Simulation summary

Within HSE, K$_{3}$Se$_{4}$V in I$\bar{4}$2m, tetragonal is found to have a calculated smallest direct band-gap energy E$_{g}$,dir of 2.35 eV and a calculated electronic band gap E$_{g}$ with SOC included of 2.28 eV.
Within r2SCAN+U, CuNbO$_{3}$ in C2/m, monoclinic is found to have a calculated smallest direct band-gap energy E$_{g}$,dir of 1.77 eV. Measurements on it find a smallest direct gap of 2.09 eV (powder, diffuse reflectance).
AuSCN in R3m was studied in HSE, where its calculated smallest direct band-gap energy E$_{g}$,dir equals 2.73 eV and its calculated electronic band gap E$_{g}$ with SOC included equals 2.06 eV.
Pb$_{4}$S$_{4}$SnTe in R3m, rhombohedral was studied in HSE, where its calculated smallest direct band-gap energy E$_{g}$,dir equals 0.72 eV and its calculated electronic band gap E$_{g}$ with SOC included equals 0.25 eV.
alpha-CsFO$_{2}$S was studied in HSE, where its calculated smallest direct band-gap energy E$_{g}$,dir equals 6.16 eV and its calculated electronic band gap E$_{g}$ with SOC included equals 6.14 eV.
HfN$_{4}$Ti$_{2}$ in Pnma, orthorhombic was studied in HSE, where its calculated smallest direct band-gap energy E$_{g}$,dir equals 0.72 eV and its calculated electronic band gap E$_{g}$ with SOC included equals 0.70 eV.
Within HSE, GaTaO4 in C2/m is found to have a calculated smallest direct band-gap energy E$_{g}$,dir of 6.12 eV.
Within HSE, LiNSr in P4$_{2}$/mmc, tetragonal is found to have a calculated smallest direct band-gap energy E$_{g}$,dir of 1.74 eV.
O$_{5}$Pb$_{3}$Ti in P2$_{1}$, monoclinic was studied in HSE, where its calculated smallest direct band-gap energy E$_{g}$,dir equals 3.82 eV, its density ρ equals 7.33 g/cm³ and its decomposition energy ΔE$_{d}$ (compound minus competing phases) equals 19 meV atom⁻¹.
Within r2SCAN+U+rVV10, alpha-TeO2 in P41212 is found to have a calculated smallest direct band-gap energy E$_{g}$,dir of 3.51 eV. Measurements on it find a smallest direct gap of 3.79 eV (alpha-TeO2 (paratellurite), powder, diffuse reflectance spectroscopy).
Within HSE, Sc6ReO12 in R-3 is found to have a calculated smallest direct band-gap energy E$_{g}$,dir of 1.77 eV and a calculated electronic band gap E$_{g}$ with SOC included of 1.68 eV.
YAl3N4 in Cm was studied in HSE, where its calculated smallest direct band-gap energy E$_{g}$,dir equals 4.30 eV and its calculated electronic band gap E$_{g}$ with SOC included equals 3.72 eV.
As$_{3}$RbSn$_{3}$ in Pnma, orthorhombic was studied in HSE, where its calculated smallest direct band-gap energy E$_{g}$,dir equals 1.18 eV and its calculated electronic band gap E$_{g}$ with SOC included equals 0.98 eV.
CsGeKS$_{2}$ in C2/m, monoclinic was studied in HSE, where its calculated smallest direct band-gap energy E$_{g}$,dir equals 2.70 eV and its calculated electronic band gap E$_{g}$ with SOC included equals 2.56 eV.
Within HSE, Ag$_{8}$S$_{8}$Sn$_{3}$Te$_{4}$W in Cm, monoclinic is found to have a calculated smallest direct band-gap energy E$_{g}$,dir of 1.14 eV.
Li2ReBr6 in P-31m was studied in HSE, where its calculated smallest direct band-gap energy E$_{g}$,dir equals 2.71 eV.
realgar (As$_{4}$S$_{4}$) was studied in HSE, where its calculated smallest direct band-gap energy E$_{g}$,dir equals 2.68 eV and its calculated electronic band gap E$_{g}$ with SOC included equals 2.54 eV. When it is measured, the band gap is 2.4 eV (α-realgar).
Within HSE, O$_{8}$Sc$_{2}$V$_{3}$ in C2/m, monoclinic is found to have a calculated smallest direct band-gap energy E$_{g}$,dir of 2.15 eV, a density ρ of 4.37 g/cm³ and a decomposition energy ΔE$_{d}$ (compound minus competing phases) of 6 meV atom⁻¹.
AlGeTe in R-3m was studied in HSE, where its calculated smallest direct band-gap energy E$_{g}$,dir equals 1.45 eV, its calculated electronic band gap E$_{g}$ with SOC included equals 1.38 eV, its density ρ equals 4.20 g/cm³ and its decomposition energy ΔE$_{d}$ (compound minus competing phases) equals -30 meV atom⁻¹.
Within HSE, olivine-type Al$_{2}$BeO$_{4}$ is found to have a calculated smallest direct band-gap energy E$_{g}$,dir of 8.33 eV. As measured, it has a band gap of 9.0 eV (approximate value).
InSbTe$_{3}$ in R3m, rhombohedral was studied in r2SCANh, where its calculated smallest direct band-gap energy E$_{g}$,dir equals 1.18 eV, its calculated electronic band gap E$_{g}$ with SOC included equals 0.43 eV, its density ρ equals 6.18 g/cm³ and its decomposition energy ΔE$_{d}$ (compound minus competing phases) equals 38 meV atom⁻¹.
orthorhombic K$_{3}$S$_{4}$Sb was studied in HSE, where its calculated smallest direct band-gap energy E$_{g}$,dir equals 3.39 eV and its calculated electronic band gap E$_{g}$ with SOC included equals 3.39 eV.
Within HSE, SmRhO3 in Pnma (remark: 4f levels left out) is found to have a calculated smallest direct band-gap energy E$_{g}$,dir of 2.40 eV.
Within HSE, TlF in Pm-3m is found to have a calculated smallest direct band-gap energy E$_{g}$,dir of 2.72 eV.
Within r2SCAN+U, matsubaraite (O$_{22}$Si$_{4}$Sr$_{4}$Ti$_{5}$) in C2/m, monoclinic is found to have a calculated smallest direct band-gap energy E$_{g}$,dir of 2.54 eV and a calculated electronic band gap E$_{g}$ with SOC included of 2.54 eV.
3R-MoS$_{2}$ was studied in HSE, where its calculated smallest direct band-gap energy E$_{g}$,dir equals 2.14 eV and its calculated electronic band gap E$_{g}$ with SOC included equals 1.41 eV.
Within HSE06+D3, GeInSe$_{3}$ in R$\bar{3}$, rhombohedral is found to have a calculated smallest direct band-gap energy E$_{g}$,dir of 1.94 eV, a calculated electronic band gap E$_{g}$ with SOC included of 1.43 eV, a density ρ of 5.84 g/cm³ and a decomposition energy ΔE$_{d}$ (compound minus competing phases) of -46 meV atom⁻¹.
Cu$_{2}$GeS$_{2}$Se in Cc, monoclinic was studied in HSE, where its calculated smallest direct band-gap energy E$_{g}$,dir equals 1.09 eV.
AuCl$_{4}$K$_{5}$ in C2/m, monoclinic was studied in HSE, where its calculated smallest direct band-gap energy E$_{g}$,dir equals 3.97 eV and its calculated electronic band gap E$_{g}$ with SOC included equals 3.87 eV.
Y2VO5 in Pnma was studied in HSE, where its calculated smallest direct band-gap energy E$_{g}$,dir equals 3.41 eV, its density ρ equals 4.87 g/cm³ and its decomposition energy ΔE$_{d}$ (compound minus competing phases) equals -16 meV atom⁻¹.
Within r2SCAN+U, CrO$_{6}$SbTi in P4$_{2}$nm, tetragonal is found to have a calculated smallest direct band-gap energy E$_{g}$,dir of 2.13 eV.
Within HSE, AlInSe$_{4}$Sr in P4/nbm, tetragonal is found to have a calculated smallest direct band-gap energy E$_{g}$,dir of 2.81 eV and a calculated electronic band gap E$_{g}$ with SOC included of 2.35 eV.